First-principles data

r2SCAN+rVV10 predicts that Sr4PbO5 in P21/m has a calculated band gap E_g of 3.13 eV. r2SCAN meta-GGA predicts that Cs4ZnAs2 in No. 166 has a formation energy per atom of -0.59 eV per atom. DFT (PBE) gives HoTl in No. 221 a V/N of 27.1 Å^3/atom. Measurements on it find a volume of 26.05 Å³/atom (diffraction). r2SCAN meta-GGA predicts that TiRh2Be in P4/mmm has a calculated band gap E_g of 0.00 eV. r2SCAN meta-GGA gives UNiC2 in Amm2 a formation energy per atom of -0.15 eV per atom. r2SCAN+rVV10 predicts that Cs2PtTe2 in No. 71 has a calculated band gap E_g of 1.14 eV. r2SCAN+rVV10 gives RbK5S3 in I-4m2 a total magnetic moment per atom of 0.00 μB per atom. HSE06 hybrid DFT gives HfO2 in P-43m a V/N of 10.9 Å^3/atom. As measured, HfO2 (P21/c) has a volume of 11.53 Å³/atom (diffraction). r2SCAN meta-GGA gives silicon in No. 11 a density ρ of 2.21 g cm⁻³, an E_hull (compound itself excluded from the hull) of 58 meV/atom and a cohesive energy of 4.61 eV per atom. As measured, Si (Fd-3m) has a cohesive energy of 450 kJ/mol, or 4.66 eV per atom (heat of vaporisation). As measured, Si (phase not stated) has a density of 2.33 g/cm³ (p+ diffused layer). r2SCAN+U+rVV10 predicts that K3Ni4Cr2F18 in C2 (remark: the magnetic order is undecided) has a total magnetic moment per atom of 0.33 μB per atom. HSEsol predicts that Rb2As3 in No. 69 has a formation energy per atom of -0.45 eV per atom. r2SCAN meta-GGA gives LiMn2N3 in No. 151 a density ρ of 5.30 g cm⁻³, a cohesive energy of 4.30 eV per atom and a D(E_F) of 0.024 per eV per atom. r2SCAN meta-GGA gives NbNiAl in No. 63 (remark: the magnetic order is undecided) a largest site-resolved magnetic moment of 0.38 μB, a μ_0M_s of 0.23 T, a magnitude of the spin polarization at the Fermi level of 15 % and an energy of the lowest non-ferromagnetic order relative to the ferromagnetic state of 0.0 meV per magnetic atom. r2SCAN+U predicts that Tl2MnPdF6 in No. 139 has a largest site-resolved magnetic moment of 4.03 μB, a μ_0M_s of 0.00 T and an energy of the lowest non-ferromagnetic order relative to the ferromagnetic state of -14 meV per magnetic atom. r2SCAN meta-GGA gives Mn3Rh4As in R-3m a V/N of 14.0 Å^3/atom. G0W0 from r2SCAN, before the exciton predicts that beryllium sulfate in No. 220 has a calculated G₀W₀ quasiparticle gap (excitonic effects neglected) of 10.61 eV.